Calculations on Ca4Bi2O [I4/mmm] with MACE-MPA-0 (machine-learned potential) yield a cell volume per atom of 27.4 Å3/atom.
With optB86b-vdW, we obtain for LaLuSbTe [R3m] a cell volume per atom of 30.5 Å3/atom.
Calculations on Al3PSb2 [P3m1, no. 156] (pressure: 3 GPa) with PET-OMAD-S (machine-learned potential) yield a cell volume per atom of 24.8 Å3/atom.
Calculations on Ti6PdPb [Pm-3, no. 200] with mBEEF yield a cell volume per atom of 16.9 Å3/atom.
With PET-MAD-S 1.6 (machine-learned potential), we obtain for shirokshinite (KNaMg2Si4O10F2) (uniaxial strain ε = -4.5% along [100]) a cell volume per atom of 11.8 Å3/atom. As measured, unstrained KNaMg2Si4O10F2 (C2/m) has a volume of 12.02 Å³/atom (diffraction).
With OFR2, we obtain for Sn2GeSi9 [P3m1] a cell volume per atom of 22.2 Å3/atom.
Calculations on BaLuAgSe3 [Cmcm, no. 63] with r²SCAN+D3(BJ) yield a cell volume per atom of 26.0 Å3/atom.
Calculations on Ca3MgPBiI2 [Pm, no. 6] with DFT (r2SCAN) yield a cell volume per atom of 32.1 Å3/atom.
With BEEF-vdW, we obtain for InBiCl6 [P312, no. 149] a cell volume per atom of 31.8 Å3/atom.
With MACE-MPA-0 (machine-learned potential), we obtain for Pd2AuAgSn [P3m1, no. 156] a cell volume per atom of 19.6 Å3/atom.
Calculations on Ga2In5As2Sb5 [R3m] with DFT (r2SCAN) yield a cell volume per atom of 31.5 Å3/atom.
Calculations on ZrTi3C4 [Cmmm] with MACE-MPA-0 (machine-learned potential) yield a cell volume per atom of 11.0 Å3/atom.
With PET-OMat-S+D3(BJ) (machine-learned potential), we obtain for Mg2AgInSe4 [I-42m] (at 1 GPa) a cell volume per atom of 26.2 Å3/atom.
With MS1, we obtain for CaHf2Ir2 [Fmmm, no. 69] a cell volume per atom of 21.6 Å3/atom.
With MS-PBEl, we obtain for Ge3N4 (germanium(IV) nitride) [I-43d, no. 220] a cell volume per atom of 11.3 Å3/atom.
Calculations on SiC (silicon carbide) [Imm2, no. 44] (pressure: 4 GPa) with GFN1-xTB (tight binding) yield a cell volume per atom of 11.9 Å3/atom. In experiments on SiC (R3m) at ambient pressure, the volume is 10.34 Å³/atom (diffraction).
With DFT (PBEsol), we obtain for NbTiFe [Imma, no. 74] a cell volume per atom of 14.5 Å3/atom.
Calculations on Ag3SbTe4 [C2/m] with DFT-LDA yield a cell volume per atom of 25.2 Å3/atom.
Calculations on Y2Ag2Sn [P2/m, no. 10] with r²SCAN+D3(BJ)-ATM yield a cell volume per atom of 23.4 Å3/atom.
Calculations on Ni3TeO6-type ScSbMn2O6 with PET-OMat-S (machine-learned potential) (remark: not the ground state) yield a cell volume per atom of 12.0 Å3/atom.
With HSE06+D3, we obtain for PbCl4 (lead(IV) chloride) [I-42m, no. 121] a cell volume per atom of 34.9 Å3/atom. When PbCl4 (C2/c) is measured, the volume is 30.40 Å³/atom (150 K, diffraction).
Calculations on ordered K0.5Na0.5F [R-3m, no. 166] with SevenNet-0 (machine-learned potential) yield a cell volume per atom of 24.4 Å3/atom.
With DFT (PBEsol), we obtain for RbLiPtF6 [P312, no. 149] a cell volume per atom of 16.6 Å3/atom.
Calculations on In2Ga2As3Sb [P3m1, no. 156] (pressure: 2 GPa) with optB88-vdW yield a cell volume per atom of 27.7 Å3/atom.